compound	space group	case	functional	remark	average volume per atom [Å^3/atom]	experiment
LiO	P63/mmc	started as wurtzite	MS2	-	10	-
BaAg2SiO3Se	#35	-	MACE-MPA-0+D3(BJ) (machine-learned potential)	doubtful: it relaxed to a cell whose proportions differ from the given one's by over 8%	17	-
RuS2	#58	-	PET-OMAD-S+D3(BJ) (machine-learned potential)	-	15	RuS2 (Pa-3): volume = 14.72 Å³/atom (diffraction)
Ga2Al4P3Sb3	#115	(001) plane strained biaxially by -1.2%	r²SCAN	-	24	-